Within hybrid DFT (HSE06), Y$_3$ZnN in Pm$\bar{3}$m (remark: doubtful: it includes the strain energy of another functional's geometry) is found to have a formation energy from the elements of -0.9 eV atom⁻¹.

Within DFT-PBEsol, SrFeCoP$_2$ in I$\bar{4}$m2 is found to have a bulk modulus K of 103 GPa.

NbMoAs$_4$ in P2/c (2 + 2 superlattice) was studied in PBEsol+DMFT, where its computed VBM–CBM gap equals 0.0 eV.

HfTiWAl2Ga in P2/m (2 + 2 superlattice) was studied in hybrid DFT (HSE06), where its computed VBM–CBM gap equals 0.0 eV.

Within PBEsol+DMFT, V$_6$GaIr in F4$_1$32 (2 + 2 superlattice) is found to have a largest persistent d-electron local moment in the paramagnet of 0.200 μB, a maximum equal-time d-shell moment of 1.876 μB and a quasiparticle mass renormalisation of 1.270.

Within DFT (r2SCAN), La$_2$Ni$_2$Sn$_2$SiGe in Amm2 (1 + 1 superlattice) is found to have an average distance from Ge to its 4 nearest neighbors of 2.406 Å.

Within DFT-PBEsol, FeCoGaGe in P4/mmm (2 + 2 superlattice) is found to have a theoretical density of 9.134 g/cm³, a mean nearest-neighbour (NN) spacing of 2.460 Å, a cell parameter a of 4.061 Å, a cell parameter along the c axis of 11.34 Å, an average distance from Co to its 8 nearest neighbors of 2.482 Å and an average distance from Fe to its 8 nearest neighbors of 2.471 Å.

Within DFT-PBEsol, Cr$_2$FeGa in Immm is found to have a volume per atom of 11 Å^3/atom.

Within PBEsol+D3(BJ), SrCdBiH in P4/nmm is found to have a formation energy from the elements of -0.6 eV atom⁻¹.

zircon DyVO$_4$ was studied in DFT (r2SCAN), where its max. atomic spin moment m$_s$ equals 4.919 μB. As measured, it has an ordered moment of 9 μB (for Dy, 1.85 K).

SrCaMo$_2$O$_8$ in I$\bar{4}$ (1 + 1 superlattice) was studied in r²SCAN+rVV10, where its electron effective mass equals 2.71 mₑ.

CdHgZn$_4$Se$_2$Te$_4$ in C222 (1 + 1 superlattice) was studied in hybrid DFT (HSE06), where its formation energy from the elements equals -0.4 eV atom⁻¹.

SrAg2Pd in Cmcm was studied in DFT-PBEsol, where its volume per atom equals 21 Å^3/atom.

Within rev-vdW-DF2, ordered SnSe$_{0.5}$S$_{0.5}$ in P$\bar{1}$ (4 + 4 superlattice) is found to have a volume per atom of 26 Å^3/atom.

Ag$_2$InGaO$_4$ in P2/m (1 + 1 superlattice) was studied in DFT-PBEsol, where its electron effective mass equals 0.31 mₑ.

Within r²SCAN+rVV10, Mo$_4$IrRhCo$_2$ in P4/nmm (2 + 2 superlattice) is found to have a formation energy from the elements of 0.0 eV atom⁻¹.

Within DFT (r2SCAN), NaAgCu2Zr2S6 in Amm2 (1 + 1 superlattice) (remark: doubtful) is found to have an electron effective mass of 0.68 mₑ.

MgCoPtIn in P4/mmm (2 + 2 superlattice) was studied in TM (remark: doubtful: it includes the strain energy of another functional's geometry), where its formation energy from the elements equals -0.3 eV atom⁻¹.

W$_2$B$_3$ in Cmcm was studied in r²SCAN+SOC (remark: doubtful: it includes the strain energy of another functional's geometry), where its formation energy from the elements equals -0.2 eV atom⁻¹.

Within MACE-MPA-0+D3(BJ) (machine-learned potential), CsRbAg2Cd2Se4 in P-4m2 (2 + 2 superlattice) is found to have a formation energy from the elements of -0.7 eV atom⁻¹.

Mo$_3$WTe$_2$S$_2$Se$_4$ in Pm (2 + 2 superlattice) was studied in HSE06+D3, where its average distance from S to its 3 nearest neighbors equals 2.401 Å and its average distance from Te to its 3 nearest neighbors equals 2.681 Å.

Within r²SCAN+SOC, Ba$_2$Au$_2$GaSn in P2$_1$/c (2 + 2 superlattice) is found to have an electronic DOS in a window of about ±0.4 eV centered on the Fermi energy of 0.580 states/eV per atom.

LaAlTe$_2$ in Pm was studied in DFT-PBEsol, where its hole effective mass (harmonic mean over directions) equals 0.120 mₑ, its modulus of rigidity (Hill average) equals 35.27 GPa, its polycrystalline Young's modulus (Hill) equals 87.19 GPa, its ν$_H$ equals 0.236, its longitudinal sound velocity v$_l$ (polycrystalline) equals 4.055 km s⁻¹ and its shear sound speed (polycrystalline) equals 2.383 km s⁻¹.

RbKCu$_2$C$_4$ in Pmmm (2 + 2 superlattice) was studied in DFT-PBEsol (remark: doubtful), where its hole effective mass (harmonic mean over directions) equals 1.334 mₑ.

VWB$_4$ in Pmmm (1 + 1 superlattice) was studied in DFT (LDA) (remark: doubtful: it includes the strain energy of another functional's geometry), where its formation energy from the elements equals -0.5 eV atom⁻¹.

AgInSe$_2$ in R$\bar{3}$m was studied in DFT-PBEsol, where its modulus of rigidity (Hill average) equals 19.06 GPa, its polycrystalline Young's modulus (Hill) equals 52.68 GPa, its elastic stiffness c11 equals 112.7 GPa, its elastic stiffness c12 equals 55.65 GPa, its elastic stiffness c13 equals 58.59 GPa and its elastic stiffness c33 equals 99.22 GPa.

Within DFT (r2SCAN), Pd4Ag2AlGa in Pmmm (2 + 2 superlattice) is found to have a theoretical density of 10.13 g/cm³, a mean nearest-neighbour (NN) spacing of 2.648 Å, a cell parameter a of 2.938 Å, a length of lattice vector b of 7.050 Å, a cell parameter along the c axis of 11.68 Å and an average distance from Ga to its 12 nearest neighbors of 2.700 Å.

fluorite-type NiSi$_2$ was studied in DFT-PBEsol, where its volume per atom equals 13 Å^3/atom. Measurements on NiSi2 (Fm-3m) find a volume of 13.17 Å³/atom (diffraction).

Within DFT (r2SCAN), HfZr2AlN in Cmcm is found to have a cell parameter a of 3.354 Å, a length of lattice vector b of 11.56 Å, a cell parameter along the c axis of 8.885 Å, a theoretical density of 7.752 g/cm³, a mean nearest-neighbour (NN) spacing of 2.384 Å and an average distance from Zr to its 2 nearest neighbors of 2.261 Å.

Within MACE-MPA-0 (machine-learned potential), LaBrClI in Pm (1 + 1 superlattice) is found to have a θ$_D$^el of 167.8 K.

Within MS2, CsBrCl2 in R-3m is found to have a hole effective mass (harmonic mean over directions) of 2.954 mₑ.

Within DFT-PBEsol, LaGaSe$_2$ in Pmn2$_1$ is found to have a strong-absorption onset (α = 10 μm⁻¹) of 1.916 eV, a reflectance at 589 nm of 47.31 %, a n(589 nm) of 5.169, a k (589 nm) of 1.087, a n(193 nm) of 1.335 and a k (193 nm) of 2.382.